Calculated properties

orthorhombic AgRbH2I4 (I222); r2SCAN+D4 (remark: without LO-TO splitting); highest optical phonon frequency at Γ 712 cm-1
orthorhombic GaRe5 (Cmmm), +3% equibiaxial strain in (100), other strain components zero; PBEsol; near-Fermi-level density of states (DOS, window half-width ≈ 0.2 eV) 1.069 states/eV per atom; elastic strain energy 52.08 meV per atom; avg. in-plane stress (+ = tension) 17.53 GPa
CdGaAsS (R3m); HLE16; direction-averaged hole mass mh (harmonic mean) 0.194 m₀
rhombohedral B7NSb6 (R3); PBEsol; Debye temperature ΘD from the average sound velocity 510.7 K
tetragonal Ge4AsP3 (I4mm); MACE-MPA-0 (machine-learned potential); lowest zone-centre optic mode frequency (negative when imaginary) 79.88 cm-1
tetragonal potassium orthovanadate (K3VO4) (I-42m), -1% isotropic strain within the (001) plane; r²SCAN; cell length a 5.540 Å; cell parameter along the c axis 10.42 Å; mass per unit volume 2.412 g cm⁻³; average nearest-neighbour interatomic distance 2.062 Å; distance from oxygen to the closest atom in its first coordination shell 1.720 Å; maximum first-shell bond length around oxygen 1.720 Å [lab value: unstrained K3VO4 (β, I-42m): a = 5.93, c = 8.11 Å (powder, X-ray diffraction)]
orthorhombic SnGa2Sr3Ge (Imm2); r²SCAN; atomic volume 29.2 Å^3/atom
A15 PtCr3 (Pm-3n); r²SCAN; near-Fermi-level density of states (DOS, window half-width ≈ 0.2 eV) 1.456 states/eV per atom; arithmetic mean of the Voigt and Reuss shear moduli 68.08 GPa; Hill-averaged Young's modulus 189.1 GPa; single-crystal elastic constant C11 420.5 GPa; single-crystal elastic constant C12 215.0 GPa; single-crystal elastic constant C44 51.39 GPa
rhombohedral Zn5CdMgTe7 (R3m); HSE06; calculated energy band gap 2.00 eV
tetragonal Pd2NbTa (P4/mmm); PET-OMat-S (machine-learned potential); bulk modulus B0 191 GPa
monoclinic Pd2Rb3KO4 (Cm); PBEsol; arithmetic mean of the Voigt and Reuss shear moduli 24.15 GPa; Hill-averaged Young's modulus 63.74 GPa; largest normal-mode wavenumber at the simulation cell's Brillouin-zone center 518.8 cm-1; energy of mixing ΔE_mix (reference states: Rb2PdO2 and K2PdO2, both in space group Immm) 3.744 meV per atom; Poisson's ratio (Hill) 0.320; longitudinal wave speed cL in a polycrystal 4.051 km s⁻¹
hexagonal cesium bromide (CsBr) (P6_3/mmc); r²SCAN; largest normal-mode wavenumber at the simulation cell's Brillouin-zone center 86.08 cm-1
Al5P4Sb (R3m); HISS; lowest zone-centre optic mode frequency (negative when imaginary) 56.35 cm-1
trigonal selenium, uniaxial strain ε = +1% along [0001]; rVV10; lowest zone-centre optic mode frequency (negative when imaginary) 112.8 cm-1; Tr(κL)/3 at room temperature 2.741 W/m·K; 300 K lattice thermal conductivity (LTC) transverse to the c axis 1.605 W/m·K; lattice thermal conductivity in the c direction at room temperature 5.014 W/m·K; κl,avg (300 K, no isotope scattering) 2.803 W/m·K [lab value: unstrained Se (P3121): thermal conductivity = 4.52 W/(m K) (along c, 300 K, compiled reference value); unstrained Se (gray (trigonal), P3121): thermal conductivity = 1.31 W/(m K) (in the basal plane, 298 K); unstrained Se (hexagonal, P3121): thermal conductivity = 2.04 W/(m K) (298 K)]
SrCuAs (P63/mmc); HSE06; atomic volume 22.6 Å^3/atom
Sn5Ge2Si3 (Imm2); GFN1-xTB (tight binding); atomic volume 27.6 Å^3/atom
stishovite (silica) (P4_2/mnm); PBEsol; bulk modulus B0 294 GPa [lab value: bulk modulus = 300 GPa (polycrystal, ultrasonic velocities and Archimedes density)]
trigonal Zn2AgY3 (P-3m1); PBEsol; atomic volume 22.3 Å^3/atom
tetragonal Pd4VW (P4/mmm); PET-OMAD-S (machine-learned potential); single-crystal elastic constant C44 103.1 GPa; Poisson's ratio (Hill) 0.318; longitudinal wave speed cL in a polycrystal 5.063 km s⁻¹; shear sound speed (polycrystalline) 2.618 km s⁻¹; Debye temperature ΘD from the average sound velocity 358.7 K
cubic AgCo4Nb (F-43m); PBEsol+DMFT; max. long-lived d moment (PM state) 0.433 Bohr magnetons; max. d-shell μ_inst 1.758 Bohr magnetons; quasiparticle mass enhancement 1.735
CaNiF6 (R-3); OFR2; calculated energy band gap 1.85 eV
In4AlP3Sb2 (Imm2), on the lattice of In4AlAs3Sb2; r²SCAN (remark: without LO-TO splitting); highest optical phonon frequency at Γ 344 cm-1
Na2PdH6 (Fm-3m); r²SCAN; direction-averaged hole mass mh (harmonic mean) 1.004 m₀
rhombohedral Sn2Si3Ge5 (R3m); PET-OMAD-S (machine-learned potential); formation energy per atom 0.07 eV/atom